Within HSE06, erbium ferrite orthoferrite (remark: 4f levels left out) is found to have a calculated VBM–CBM gap of 3.7 eV. When ErFeO3 (Pnma) is measured, the band gap is 2.1 eV (nanostructure). Within r²SCAN+D3, 211 MAX phase Ti2AlC is found to have an elastic modulus C33 of 305 GPa, an elastic modulus C44 of 125 GPa and an elastic modulus C66 of 133 GPa. Within optB88-vdW, B1 rubidium chloride is found to have an elastic modulus C33 of 46.2 GPa, an elastic modulus C44 of 4.3 GPa and an elastic modulus C66 of 4.3 GPa. Experiment gives RbCl (Fm-3m) a C44 of 4.7 GPa (rock salt, single crystal). Within revPBE, K2Ca(CO3)2 in R-3m is found to have a calculated VBM–CBM gap of 4.3 eV. Ba2V2Te2O11 in P21/m was studied in PBE+D3, where its ΔEf equals -2.2 eV atom⁻¹. Within SCAN, pentavanadium trisilicide in I4/mcm is found to have a ΔEf of -0.6 eV atom⁻¹. Measurements on it find a formation enthalpy of -400 kJ/mol (298 K). Within PBE+U, skutterudite cobalt triarsenide in Im-3 is found to have an isotropic modulus of rigidity of 83.3 GPa, an orientation-averaged Young's modulus of 200 GPa, an isotropic Poisson's ratio of 0.200, an elastic modulus C11 of 238 GPa, an elastic modulus C12 of 47.9 GPa and an elastic modulus C13 of 47.9 GPa. Within PBE, Tl2CeP2S7 in P21/c is found to have an a-axis length of 9.821 Å, a b-axis length of 6.782 Å, a c-axis lattice parameter of 21.583 Å and a crystallographic angle β of 110.12 degrees. Within PBE0, antifluorite dipotassium selenide in Fm-3m is found to have an a-axis length of 7.701 Å. Experimentally, it has a = 7.691 Å (fluorite or antifluorite). orthorhombic diarsenic pentoxide was studied in r2SCAN, where its a-axis length equals 4.643 Å, its b-axis length equals 8.490 Å and its c-axis lattice parameter equals 8.692 Å. Experiment gives As2O5 (P212121) a = 4.626, b = 8.449, c = 8.646 Å (diffraction, on the paper's own axes). ferroelectric LiNbO3 in R3c was studied in B3LYP, where its isotropic modulus of rigidity equals 62.0 GPa, its orientation-averaged Young's modulus equals 157 GPa, its isotropic Poisson's ratio equals 0.263, its elastic modulus C11 equals 195 GPa, its elastic modulus C12 equals 60.3 GPa and its elastic modulus C13 equals 61.8 GPa. In experiments on it, the shear modulus is 66.86 GPa (trigonal, single crystal, 298 K, Hill average of single-crystal constants, adiabatic, ultrasonic pulse), the Young's modulus is 170 GPa, the Poisson's ratio is 0.25, the C11 is 203 GPa (single crystal, constant field), the C12 is 55.6 GPa (single crystal, congruent composition) and the C13 is 75 GPa (trigonal, single crystal, 293 K, ultrasonic). Within HSE06+D3, Be3Mn4Si3O12S in P-43n (remark: D3 may have made this false) is found to have a calculated VBM–CBM gap of 4.8 eV. diamond-cubic germanium was studied in HSE06, where its calculated VBM–CBM gap equals 0.7 eV. siderite (ferrous carbonate) in R-3c was studied in r²SCAN+D4, where its a-axis length equals 4.669 Å and its c-axis lattice parameter equals 15.184 Å. When it is measured, a = 4.69, c = 15.42 Å (siderite, powder, natural mineral in iron ore, XRD Rietveld refinement). Within r²SCAN+rVV10, Reuss's bound at 300 K, lithium iodide in Fm-3m is found to have an incompressibility of 19 GPa. In the lab, LiI (Fm-3m) shows a bulk modulus of 17.26 GPa (298 K, isothermal). Within r2SCAN, pyrite-type osmium(IV) sulfide is found to have an average volume per atom of 15 Å3/atom. Experiment gives it a volume of 14.79 Å³/atom (diffraction).